We ran r²SCAN on Li₄ScOsO₆ [C2/m, No. 12] and found that its formation energy from the elements is -2.29 eV per atom.
When Cs₄MnSe₄ [Ama2, No. 40] is calculated with r2SCAN+rVV10, the formation energy from the elements is -1.16 eV per atom.
When KFeO₂ (potassium ferrite) [P2₁2₁2₁, No. 19] is calculated with r2SCAN+U, the formation energy from the elements is -1.80 eV per atom. Experiment gives KFeO2 (Pbca) a formation enthalpy of -691 kJ/mol (298 K, thermochemical tables).
When Mn2Fe3Ti3O12 [P1] is calculated with r2SCAN+U, the formation energy from the elements is -2.47 eV per atom.
We ran r2SCAN+rVV10 on LaCuBr4 [I41/amd] (no spin) and found that its formation energy from the elements is -1.56 eV per atom.
When Rb₂AgTaS₄ [Fddd, No. 70] is calculated with r2SCAN+rVV10, the formation energy from the elements is -1.21 eV per atom.
When CoF₂·2H₂O [Imm2, No. 44] is calculated with r2SCAN+U+rVV10, the formation energy from the elements is -1.48 eV per atom.
We ran PBE on Cr₃RhS₆ [P1̄, No. 2] and found that its formation energy from the elements is -0.62 eV per atom.